wurtzite BN, uniaxial strain ε = -1.5% along [11-20] by GW (G0W0@PBEsol) -> calculated minimum direct energy gap 10.32 eV; vs observed: BN (hexagonal (h-BN), P63/mmc): smallest direct gap 6.4 eV (film, 300 K, photocurrent spectroscopy)
monoclinic CaP2O6 in C2/m by optPBE-vdW -> calculated minimum direct energy gap 5.018 eV
orthorhombic ScGa2N3 (scandium gallium nitride) in Imm2, at the lattice parameters of ScIn2N3 by GGA-PBEsol -> calculated minimum direct energy gap 1.534 eV
trigonal NaScCdF6 (sodium scandium cadmium fluoride) in P3 by DD-RSH-CAM -> calculated minimum direct energy gap 11.08 eV
rhombohedral ordered ZnS0.4Se0.6 in R3m by M08-HX -> calculated minimum direct energy gap 5.120 eV; vs observed: ZnS0.4Se0.6 (alloy, F-43m): band gap 2.83 eV (film, optical transmittance)
orthorhombic SiO2 in C2221, under +1.2% shear between [100] and [010] by DD-r²SCANH -> calculated minimum direct energy gap 10.57 eV; vs observed: unstrained SiO2 (P42/mnm): optical gap 8.75 eV (single crystal, 290 K, optical absorption threshold)
tetragonal SrCaZr2N4 (strontium calcium zirconium nitride) in P4mm by r²SCAN0 -> calculated minimum direct energy gap 3.471 eV
argyrodite Li6PO5Br by DSH -> calculated minimum direct energy gap 9.006 eV
orthorhombic CsPbBr3 in Pnma, uniaxial strain ε = +2.4% along [100] by DFT-LDA -> calculated minimum direct energy gap 2.792 eV
tetragonal NaBeAs (sodium beryllium arsenide) in P4/nmm by HSE -> calculated minimum direct energy gap 2.054 eV, orientationally averaged effective hole mass (harmonic average) 0.295 m_e, arithmetic mean of the Voigt and Reuss shear moduli 33.77 GPa, Young's modulus (Voigt–Reuss–Hill average) 82.35 GPa, single-crystal elastic constant C11 124.9 GPa, single-crystal elastic constant C12 22.22 GPa
tetragonal BeZn3O4 (beryllium zinc oxide) in I-42m by PBEsol+D3(BJ) -> calculated minimum direct energy gap 1.562 eV
monoclinic K2ScSbTe3S in Pm, uniaxial strain ε = -1.2% along [001] by r²SCAN+D3(BJ)-ATM -> calculated minimum direct energy gap 1.706 eV
tetragonal Rb5KSOTe in P4mm by GW (G0W0@HSE06) -> calculated minimum direct energy gap 2.200 eV
trigonal HfTi2O6 (hafnium titanium oxide) in P-31m by r²SCANh -> calculated minimum direct energy gap 4.235 eV
HgCd2S2Se in I-4m2 by PBE0 -> calculated minimum direct energy gap 1.825 eV
hexagonal YSH in P63/mmc, under biaxial strain of +2% in the (11-20) plane by SCAN+rVV10 -> calculated minimum direct energy gap 2.410 eV
Lu2O2Te in P-3m1 by HISS+SOC -> calculated minimum direct energy gap 1.103 eV
rhombohedral SnPb3Se2Te2 in R3m by HISS -> calculated minimum direct energy gap 0.784 eV
rhombohedral ordered Ba0.5Sr0.5Te in R-3m by HSE -> calculated minimum direct energy gap 2.970 eV
rhombohedral Sc2S3 (scandium sulfide) in R-3 by HSE -> calculated minimum direct energy gap 2.832 eV; vs observed: Sc2S3 (Fddd): band gap 2.8 eV
monoclinic Hf3GeO8 in C2/m, at the lattice parameters of Ti3GeO8 by HSE (remark: doubtful: the cells may differ in a second way, such as a distortion that only some of them made, so their differences needn't come from the stated change) -> calculated minimum direct energy gap 5.101 eV
In3Al2As5 in R3m by r²SCAN50 -> calculated minimum direct energy gap 3.407 eV
rhombohedral K2TlAsI6 in R3 by DSH -> calculated minimum direct energy gap 2.276 eV
monoclinic Na2Ga2OSe3 in C2, +1% axial strain along [010] at fixed cross-section by TASK -> calculated minimum direct energy gap 3.667 eV